[r2SCAN] O4PtTe (space group #82) (remark: without LO-TO splitting): highest Γ-point phonon frequency = 687 cm^-1
[PBEsol] Bi2Se3 (bismuth selenide) (space group #167) (remark: without LO-TO splitting): highest Γ-point phonon frequency = 171 cm^-1 [observed: Bi2Se3 (R-3m): highest zone-centre phonon 174.5 cm⁻¹ (single crystal, Raman scattering)]
[HSE06] CoHf4Pt (space group #123) (remark: without LO-TO splitting): highest Γ-point phonon frequency = 174 cm^-1
[PBEsol] Pb2GeSi7 (space group Imm2) (remark: without LO-TO splitting): highest Γ-point phonon frequency = 455 cm^-1
[SevenNet-0 (machine-learned potential)] As2BaTi (space group #194), biaxial ε∥ = +1.2%, (0001) plane (remark: without LO-TO splitting): highest Γ-point phonon frequency = 219 cm^-1
[MACE-MPA-0 (machine-learned potential)] F6PbZn (space group #148), uniaxial strain ∥ [1-100]: +1% (remark: without LO-TO splitting): highest Γ-point phonon frequency = 499 cm^-1
[LDA] Au2BaBi2Ca (space group #164), in the unit cell of BaCaAu2Sb2 (remark: without LO-TO splitting): highest Γ-point phonon frequency = 206 cm^-1
[r²SCAN+D3(BJ)] P2Se3 (diphosphorus triselenide) (space group #164) (remark: without LO-TO splitting): highest Γ-point phonon frequency = 370 cm^-1
[PBEsol] magnetite (iron(II,III) oxide) (space group #227), under 15 GPa pressure (remark: doubtful: the run may have ended in a false, metastable or unconverged electronic or spin state; without LO-TO splitting): highest Γ-point phonon frequency = 679 cm^-1 [observed: Fe3O4 (magnetite (inverse spinel), Fd-3m) at ambient pressure: highest zone-centre phonon 667 cm⁻¹ (micro-Raman)]
[PBEsol] AgMoTaW (space group #6) (remark: without LO-TO splitting): highest Γ-point phonon frequency = 207 cm^-1
[SOGGA11] AuBa2P (space group #225) (remark: without LO-TO splitting): highest Γ-point phonon frequency = 110 cm^-1
[PET-OMAD-S (machine-learned potential)] Au3Hg2 (space group #139) (remark: without LO-TO splitting): highest Γ-point phonon frequency = 127 cm^-1
[PBEsol] Sr4Mg2BiAsSb2 (space group Pm), on the lattice of Ba4Mg2BiAsSb2 (remark: without LO-TO splitting): highest Γ-point phonon frequency = 253 cm^-1
[r2SCAN] hR24-tungsten triboride (remark: without LO-TO splitting): highest Γ-point phonon frequency = 978 cm^-1
[PBEsol] AlB4N5 (space group #160), under 15 GPa pressure (remark: without LO-TO splitting): highest Γ-point phonon frequency = 1292 cm^-1
[PBEsol] SiGe7 (space group P-4m2), -3% uniaxial strain along [110] (remark: without LO-TO splitting): highest Γ-point phonon frequency = 389 cm^-1
[PBEsol] Ag2CdThTe4 (space group P2/m) (remark: without LO-TO splitting): highest Γ-point phonon frequency = 144 cm^-1
[PET-OMat-S+D3(BJ) (machine-learned potential)] In3PTe4Zn (space group #1) (remark: without LO-TO splitting): highest Γ-point phonon frequency = 320 cm^-1
[PBEsol] kesterite Cu2ZnGeS4 (space group I-4), -1.5% biaxial strain in the (110) plane (remark: without LO-TO splitting): highest Γ-point phonon frequency = 373 cm^-1
[PET-OMat-S (machine-learned potential)] CoScZn (space group #74) (remark: without LO-TO splitting): highest Γ-point phonon frequency = 309 cm^-1
[r2SCAN] Al2B4As3Sb3 (space group P3m1), on the lattice of Ga2B4As3Sb3 (remark: without LO-TO splitting): highest Γ-point phonon frequency = 656 cm^-1
[MACE-MPA-0+D3(BJ) (machine-learned potential)] Cs2NbO6Ta (space group #38) (remark: without LO-TO splitting): highest Γ-point phonon frequency = 804 cm^-1
[SevenNet-l3i5 (machine-learned potential)] orthorhombic IrV, uniaxial strain ∥ [100]: -0.5% (remark: doubtful: it relaxed to a cell whose proportions differ from the given one's by over 8%; without LO-TO splitting): highest Γ-point phonon frequency = 267 cm^-1
[HSEsol] SrAlF6 (space group Fm-3m), on the lattice of CaAlF6 (remark: without LO-TO splitting): highest Γ-point phonon frequency = 709 cm^-1